DFT results

Zr2SnMoTe8 (P2/m) was studied in vdW-DF (remark: not the ground state), where its calculated band gap equals 0.00 eV.
Within HSE06, NaNO2 (Imm2) is found to have a calculated band gap of 4.44 eV. As measured, it has an optical gap of 3.14 eV (293.15 K, optical absorption edge).
The (1 1 0) surface plane of beta-YPS (d_slab = 10.8 Å) was studied in HSE06@PBE, where its calculated band gap equals 5.86 eV.
Within HSE06@PBE, a two-dimensional crystal of Bi3SbTe6 (Pm) (2-layer slab) is found to have a calculated band gap of 0.75 eV.
Within PBE, the (11-20) surface of InGaN2 (R3m) (5.1 Å film) is found to have a calculated band gap of 0.55 eV. When In0.5Ga0.5N (alloy, wurtzite, P63mc) is measured, the band gap is 1.75 eV (film, 295 K, optical absorption).
Within PBE0@PBE, GaAl2AsSb2 (Imm2) is found to have a calculated band gap of 1.82 eV.
The (0 1 0) surface plane of CdBiS2Br (C2/m) (d_slab = 4.0 Å) was studied in HSE06@PBE, where its calculated band gap equals 3.32 eV.
The (110) surface of chalcopyrite AgInSe2 (I-42d) (6.6 Å film) was studied in PBEsol+D3(BJ), where its calculated band gap equals 1.29 eV. Experiment gives bulk AgInSe2 (I-42d) a band gap of 1.23 eV (approximate).
1T-hafnium(IV) sulfide was studied in LDA, where its calculated band gap equals 0.71 eV. Experiment gives it a band gap of 1.99 eV (1T, CdI2-type, 300 K, optical absorption).
YInV2O8 (I-4) was studied in HSEsol, where its calculated band gap equals 3.45 eV.
The (11-20) surface plane of ScAlN2 (P3m1) (d_slab = 10.0 Å) was studied in PBE, where its calculated band gap equals 2.16 eV.
Within PBE+D3(BJ), a two-dimensional crystal of In2SeS (R3m) (2-layer slab) is found to have a calculated band gap of 1.20 eV.
RuPd3 (Pm-3m) was studied in PBEsol, where its calculated band gap equals 0.00 eV.
OsSbSe (P21/c) was studied in HSE06, where its calculated band gap equals 1.83 eV.
Within LDA, the (0 1 0) surface plane of SnHfS3 (Pnma) (d_slab = 5.5 Å) is found to have a calculated band gap of 1.48 eV.
Within PBE+D3(BJ), a two-dimensional crystal of α-gallium monotelluride (2-layer slab) is found to have a calculated band gap of 1.24 eV. Experimentally, GaTe (C2/m) has a band gap of 1.67 eV (nanostructure, 4 layers, room-temperature photoluminescence peak).
MgCoF4 (Cmmm) was studied in PBEsol (remark: doubtful), where its calculated band gap equals 0.25 eV.
Within PBEsol+D3, Al3InN4 (Pm-3m) is found to have a calculated band gap of 1.92 eV.
A two-dimensional crystal of Ge2SSe (P21/m) (3-layer slab) was studied in HSE06@PBE, where its calculated band gap equals 1.56 eV. Experimentally, bulk Ge2SSe (alloy, Pnma) has a band gap of 1.38 eV (polarised absorption and photoreflectance).
Within HSE06@PBE, Cs4GaB3Se12 (P1) is found to have a calculated band gap of 2.57 eV.
A two-dimensional crystal of B4PN3 was studied in HSE06, where its calculated band gap equals 3.80 eV.
Within PBEsol, the (0 0 1) surface plane of Zr2N (P42/mnm) (d_slab = 6.5 Å) is found to have a calculated band gap of 0.00 eV.
Within PBEsol, Zr2PtCu (P4/mmm) is found to have a calculated band gap of 0.00 eV.
AlIn5PAs5 (Pm) was studied in HSEsol, where its calculated band gap equals 0.70 eV.